Calculated properties

## WTaGe2 (Pm)
HSE results
transverse wave speed cT in a polycrystalline solid: 2.165 km s⁻¹
elastic Debye temperature θD: 285.1 K

## BaZnAsH (P3m1)
GGA-PBEsol results
remark: without LO-TO splitting
maximum zone-center phonon frequency (no LO-TO splitting): 1158 cm⁻¹

## Y3As2Bi (P-3m1), (0001) plane strained biaxially by -1.6%
r²SCAN results
lowest q = 0 optical phonon frequency ν_opt (minus sign if imaginary): 83.67 cm⁻¹

## PtS (P42/mmc), -2.4% biaxial strain in the (110) plane, other dimensions held
SCAN+rVV10 results
theoretical minimum direct band gap: 1.010 eV
measured: unstrained PtS (P42/mmc): band gap = 1.4 eV (powder, diffuse reflectance)

## wurtzite CdSe (P63mc)
SOGGA results
theoretical energy gap: 0.58 eV
measured: band gap = 1.7 eV (hexagonal)

## InZnTiNb (P4mm)
PET-OMat-S (machine-learned potential) results
polycrystalline shear modulus in the Voigt-Reuss-Hill approximation: 55.18 GPa
Young's modulus (Voigt–Reuss–Hill average): 142.8 GPa
second-order elastic constant C11: 205.6 GPa
second-order elastic constant C12: 57.03 GPa
second-order elastic constant C13: 88.00 GPa
second-order elastic constant C33: 163.0 GPa

## PdGeF6 (R-3m)
GGA-PBEsol results
lowest q = 0 optical phonon frequency ν_opt (minus sign if imaginary): -34.17 cm⁻¹

## Ga2B3P5 (Imm2)
SCAN0 results
theoretical energy gap: 1.71 eV

## ZrCu2P2 (P-3m1)
GGA-PBEsol results
N(E) within ~0.2 eV of EF: 0.145 states/eV per atom
polycrystalline shear modulus in the Voigt-Reuss-Hill approximation: 63.31 GPa
Young's modulus (Voigt–Reuss–Hill average): 165.9 GPa
second-order elastic constant C11: 256.5 GPa
second-order elastic constant C12: 91.10 GPa
second-order elastic constant C13: 92.65 GPa

## ordered Ba0.375Sr0.625Pb2 (Pm)
PET-MAD-S 1.6 (machine-learned potential) results
remark: without LO-TO splitting
maximum zone-center phonon frequency (no LO-TO splitting): 118 cm⁻¹

## InScS2 (P63/mmc)
GGA-PBEsol results
cell volume per atom: 21.4 Å3/atom

## Ga2Al2P3Bi (P3m1)
SevenNet-0 (machine-learned potential) results
second-order elastic constant C44: 15.47 GPa
polycrystalline Poisson's ratio ν (Hill average): 0.353
polycrystalline longitudinal sound velocity: 4.467 km s⁻¹
transverse wave speed cT in a polycrystalline solid: 2.129 km s⁻¹
elastic Debye temperature θD: 250.2 K

## TaAl2AsO8 (Cmmm)
HSE results
cell volume per atom: 9.6 Å3/atom

## Bi2O2Se (bismuth oxyselenide) (I4/mmm), (110) plane strained biaxially by +3%
SCAN+rVV10 results
cell volume per atom: 19.2 Å3/atom
measured: unstrained Bi2O2Se (I4/mmm): volume = 18.49 Å³/atom (diffraction)

## Li3Tl2I5 (C2/m)
GGA-PBEsol results
enthalpy of formation: -1.11 eV atom⁻¹

## ordered Sr0.5Ca0.5RuGe (P4mm)
r²SCAN results
N(E) within ~0.2 eV of EF: 0.323 states/eV per atom
Drude plasma energy ħω_p averaged over directions: 1.725 eV
bare in-plane plasma frequency ωp,ab: 2.023 eV
Drude ħω_p (c-axis component): 0.859 eV
⟨ρλ⟩ (orientational average): 51.19 10⁻¹⁶ Ω m²
resistivity–mean free path product in the basal plane: 38.37 10⁻¹⁶ Ω m²

## SrNbO2 (R-3m)
r²SCAN results
N(E) within ~0.4 eV of EF: 0.453 states/eV per atom
maximum phonon frequency at Γ (simulation cell): 451.2 cm⁻¹

## Ta3HfC2N2 (P3m1)
MACE-MPA-0 (machine-learned potential) results
K0: 287 GPa

## cubic perovskite CsMgCl3 (Pm-3m)
GGA-PBEsol results
polycrystalline Poisson's ratio ν (Hill average): 0.244
polycrystalline longitudinal sound velocity: 4.345 km s⁻¹
transverse wave speed cT in a polycrystalline solid: 2.527 km s⁻¹
elastic Debye temperature θD: 283.9 K

## RhV2C (P63/mmc)
HSE results
theoretical energy gap: 0.00 eV

## MgBeO2 (Pmc21)
PET-OMAD-S (machine-learned potential) results
average lattice thermal conductivity at room temperature: 21.78 W/mK
average lattice thermal conductivity of the isotopically pure crystal at room temperature: 22.20 W/mK

## InZnGe (P4/nmm)
PET-OMAD-S (machine-learned potential) results
cell volume per atom: 19.8 Å3/atom

## Na3H2F (P-3m1)
r²SCAN results
enthalpy of formation: -1.17 eV atom⁻¹

## ordered Mg0.75Zn0.25O (P-6m2), (0001) plane strained biaxially by +0.75%
HSE results
theoretical minimum direct band gap: 4.390 eV